First-principles data

Compound & Symmetry & Method & Result & observed \\
\hline
FeNi & R-3m, No. 166 & r2SCAN & density of states within about 0.4 eV of the Fermi level 1.013 states/eV per atom; largest spin moment on one atom 2.447 μB & FeNi (alloy, Fm-3m): ordered moment 2.6 μB (for Fe, neutron diffuse scattering) \\
MgNi$_4$S$_6$ & R-3, No. 148 & WC & density of states within about 0.4 eV of the Fermi level 0.606 states/eV per atom & - \\